Computed values

crystal  space group  system  functional  remark  result  measured
cubic aluminum monophosphide  -  -  HSE06@PBE  -  computed bandgap 2.34 eV  band gap = 2.49 eV (300 K, indirect)
tetragonal ZnAlGaSe4  I-4, No. 82  -  PBEsol  -  static dielectric constant ε_0 10.0  -
rhombohedral GeSiC2  R3m, No. 160  V_C^× (next to 3 Ge and 1 Si), 28-atom cell, from the pure elements  PBE  -  E_form 3.20 eV  -
trigonal titanium disulphide (TiS2)  P-3m1, No. 164  two-dimensional crystal, 5 layers  PBE+D3(BJ)  -  cleaving energy 0.57 J m⁻²  -
InGaSSe  R3m  -  PBE+D3(BJ)  -  computed bandgap 0.54 eV  -
monoclinic In2Al2N3P(010) surface  Cm, No. 8  8.8 Å film  PBE+D3(BJ)  -  electron affinity (EA) 4.39 eV  -
epsilon-GaTe  P-6m2  sheet, 2 layers  PBEsol+D3  doubtful  valence band maximum below the vacuum level 4.76 eV  GaTe (C2/m): ionisation energy = 4.95 eV
monoclinic La2SO6(001) surface  C2/c, No. 15  8.1 Å film  LDA  doubtful: it includes the strain energy of another functional's geometry  surface energy per unit area 0.94 J m⁻²  -
1T-hafnium(IV) selenide  -  two-dimensional crystal, 5 layers  PET-OMAD-S+D3(BJ) (machine-learned potential)  -  cleaving energy 0.75 J m⁻²  -
chlorargyrite (silver monochloride)  -  (001) slab, 11.2 Å film  r²SCAN  -  valence band maximum below the vacuum level 5.82 eV  AgCl (Fm-3m): ionisation energy = 7.55 eV (UPS)
monoclinic copper difluoride  -  -  PET-MAD-S 1.6 (machine-learned potential)  -  V/N 11.4 Å³/atom  volume = 11.57 Å³/atom (diffraction)
ZrPtSe4  -  sheet  HSE06  -  valence band maximum below the vacuum level 5.22 eV  -
orthorhombic TiNiGe2(100) surface  Pmn2_1, No. 31  7.7 Å film  LDA  -  electron work function 4.60 eV  -
orthorhombic Sc2In2AlN5  Imm2, No. 44  V_Sc^× (site 2 of 2), 30-atom cell, from the pure elements  PBEsol  -  E_form 9.02 eV  -
CuAu-type InGaP2  -  -  PBE  -  mixing energy relative to InP and GaP in the F-43m structure 25.09 meV per atom  -
orthorhombic Al3As2Sb  Imm2, No. 44  -  PBEsol+D3(BJ)  -  computed bandgap 1.01 eV  -
hexagonal rhodium monoboride(10-10) surface  -  5.8 Å film  r²SCAN  doubtful  D(E) averaged from about 0.2 eV below to about 0.2 eV above E_F 0.213 states/eV per atom  -
In2SeS  R3m  P substituting for S (site 1 of 2), 1 in 8  MACE-MPA-0+D3(BJ) (machine-learned potential)  -  substitution energy 1.59 eV  -
Li3Au2F5  Immm  -  PBEsol  -  formation energy from the elements -1.91 eV atom⁻¹  -
FeSbO4  I41md  (110) surface, 7.1 Å film  PBE  -  maximum atom-resolved spin moment 2.596 μ_B  -
SnP2O6  R3  -  HSE06@PBE  doubtful  computed largest eigenvalue gap in the neighborhood of the Fermi level 3.018 eV  -
trigonal ScLuAl2O6  P-3m1, No. 164  F_O (site 1 of 3), 1 in 18  r2SCAN+rVV10  -  substitution energy 1.89 eV  -
orthorhombic ScBiO2Se  Cmcm, No. 63  -  PBEsol0  -  computed bandgap 2.37 eV  -
monoclinic Ru2GaBi  P2_1, No. 4  -  PBEsol  -  computed bandgap 0.00 eV  -